{"formula": "rock-salt InSe (211) surface", "xc": "r2SCAN", "surface energy σ [J/m2]": 0.17}
{"formula": "TiMn2", "sg": "P63/mmc", "case": "(21-30) surface", "xc": "r2SCAN", "work function [eV]": 3.84}
{"formula": "Tl2SeS", "sg": "Fmmm", "xc": "G0W0 from r²SCAN, before the exciton", "calculated fundamental gap from G0W0 without electron–hole interaction [eV]": 0.94}
{"formula": "Sr2Sn", "sg": "Pnma", "case": "temperature: 300", "xc": "r2SCAN", "LTC in the direction of easiest heat flow at 300 K from the phonon Boltzmann equation at the r2SCAN level [W/(m K)]": 1.08, "Tr(κ_L)/3 of the isotopically pure material at 300 K (BTE, r2SCAN functional) [W/(m K)]": 1.06, "4-phonon to total scattering rate ratio for heat-carrying modes (phonon BTE, r2SCAN, 300 K) [%]": 9.0, "Λ_50 at 300 K (phonon BTE, r2SCAN) [nm]": 11.5, "lattice contribution to the thermal conductivity along a at 300 K (Boltzmann transport, r2SCAN functional) [W/(m K)]": 1.02, "component of the lattice thermal conductivity tensor along b at 300 K (DFT-r2SCAN, BTE) [W/(m K)]": 1.08}
{"formula": "rhombohedral SnInO2", "sg": "R-3m, no. 166", "case": "neutral O vacancy", "xc": "r2SCAN", "net moment change per monovacancy (ΔM_vac) [Bohr magnetons]": 0.00}
{"formula": "Bi2WO6", "sg": "C2/m", "xc": "r2SCAN", "atomic volume [Å³ per atom]": 13.8, "experimental value": "volume 14.40 Å³/atom (diffraction)"}
{"formula": "monoclinic Ta24InY7N48", "sg": "Cm, no. 8", "xc": "r²SCANh", "calculated band gap in the presence of spin-orbit coupling [eV]": 1.46, "mass density [g/cm3]": 10.59, "energy relative to competing phases [meV per atom]": 73}
{"formula": "zinc-blende CdS", "sg": "F-43m, no. 216", "xc": "the study of doping limits (r²SCAN+rVV10, against HSE06's band edges)", "E_CBM − E_pin for n-type doping [eV]": -0.873, "E_F − E_V at the p-type doping limit [eV]": -0.08}
{"formula": "Hf2(CN2)N2", "sg": "P-3m1", "xc": "r2SCAN", "elongation of the Wulff shape": 1.36, "ECS flatness": 1, "Wulff area fraction of the main facet family [%]": 84, "mean surface energy of the equilibrium morphology [J/m2]": 1.11, "formation energy E_f of 5 nm NPs [eV per atom]": -1.172, "equilibrium morphology sphericity": 0.84}
{"formula": "monoclinic Nb2TiCdO8", "sg": "P2, no. 3", "xc": "r2SCAN", "magnetic moment per atom [μB/atom]": 0.00}
{"formula": "Cs3InAs2", "sg": "Ibam", "case": "interstitial H", "xc": "the study of a defect (r²SCAN+rVV10, against HSE06's band edges)", "defect formation energy for a midgap Fermi level, minimized over the allowed atomic chemical potentials [eV]": 0.84}
{"formula": "CaPb7Al16Te32", "sg": "I422", "xc": "HSEsol", "calculated E_gap [eV]": 1.58}
{"formula": "Y20MnSi11", "sg": "Amm2", "xc": "LDA", "heat of formation [eV per atom]": -0.66}
{"formula": "BaSiO3", "sg": "P21/c", "xc": "DD-r²SCANH with spin-orbit coupling", "calculated E_gap [eV]": 8.35}
{"formula": "monoclinic Ga3NiHf2 (31-1) surface", "sg": "Cm, no. 8", "case": "slab: large", "xc": "r2SCAN", "N adsorption energy (r2SCAN) [eV]": -1.90}
{"formula": "triclinic Sn16Zn15TcAs24N8", "sg": "P1, no. 1", "xc": "r2SCAN", "atomic volume [Å³ per atom]": 21.7}
{"formula": "tetragonal Ga2CuAsS2 (100) surface", "sg": "I-4m2, no. 119", "xc": "the study of adsorption in HSE06 (starting from r²SCAN's structures)", "NH3 adsorption energy (HSE06) [eV]": -1.55}
{"formula": "Sr8As5Cl", "sg": "I-4", "case": "neutral Sr vacancy", "xc": "r²SCAN+rVV10", "net moment change per monovacancy (ΔM_vac) [Bohr magnetons]": 0.99}
{"formula": "tetragonal NbZr4C5 (112) surface", "sg": "I4/mmm, no. 139", "xc": "r2SCAN", "surface energy σ [J/m2]": 1.98}
{"formula": "BiSc(BO3)2", "sg": "R-3", "case": "Si on B's site", "xc": "the study of a defect in HSE06 (with r²SCAN+rVV10's lattice and size correction)", "acceptor transition level of the defect above the valence band maximum (HSE06) [eV]": 3.54, "ionisation energy of the defect's deepest level with respect to the nearer band edge (HSE06) [eV]": 1.61, "HSE06 depth of the Si donor level below the CBM [eV]": 1.61}
{"formula": "ilmenite-type VCuO3", "sg": "R-3, no. 148", "xc": "HSE06", "calculated direct gap E_g^dir [eV]": 1.48}
{"formula": "monoclinic ordered Ba0.875Ca0.125W2O9Te", "sg": "Cm, no. 8", "xc": "r2SCAN", "heat of formation [eV per atom]": -2.28}
{"formula": "cristobalite-type BAsO4", "xc": "r²SCAN+rVV10", "mass density [g/cm3]": 3.71, "energy relative to competing phases [meV per atom]": -52, "E_coh [eV per atom]": 5.32, "experimental value": "density 3.64 g/cm³ (tetragonal, 298 K)"}
{"formula": "cubic AlRbO2 (111) surface", "sg": "Fd-3m, no. 227", "xc": "r2SCAN", "ionization potential [eV]": 3.16}
{"formula": "orthorhombic CuPd2", "sg": "Immm, no. 71", "xc": "r2SCAN", "mean surface energy of the equilibrium morphology [J/m2]": 1.606, "ECS flatness": 1.01, "elongation of the Wulff shape": 1, "equilibrium morphology sphericity": 0.93, "formation energy E_f of 5 nm NPs [eV per atom]": 0.120}
{"formula": "orthorhombic NiSmO3", "xc": "r2SCAN", "remark": "4f moments left out", "maximum on-site magnetic moment [Bohr magnetons]": 0.96, "magnetisation μ_0M [T]": 0.22, "absolute spin polarisation at the Fermi level [%]": 100, "magnetic energy difference ΔE = E_other − E_FM (lowest-energy other order) [meV per magnetic atom]": 20}
{"formula": "gamma-Ta2Ba4O9", "sg": "P63/m, no. 176", "xc": "r²SCAN+rVV10", "mass density [g/cm3]": 6.69, "energy relative to competing phases [meV per atom]": 0, "E_coh [eV per atom]": 6.70}
{"formula": "Ba4TiRu3O12", "sg": "R-3m", "xc": "r2SCAN", "magnetic moment per atom [μB/atom]": 0.00}
{"formula": "trigonal CuYS2", "sg": "P3m1, no. 156", "xc": "r2SCAN", "magnetic moment per atom [μB/atom]": 0.00}
{"formula": "orthorhombic Ir2ThY", "sg": "Amm2, no. 38", "xc": "r2SCAN", "magnetic moment per atom [μB/atom]": 0.00}
{"formula": "Hf2Pt3", "sg": "I4/mmm", "xc": "r²SCAN+rVV10", "magnetic moment per atom [μB/atom]": 0.00}
{"formula": "Mg4HgS5", "sg": "I-4", "xc": "HSE06", "calculated direct gap E_g^dir [eV]": 3.43, "mass density [g/cm3]": 3.27}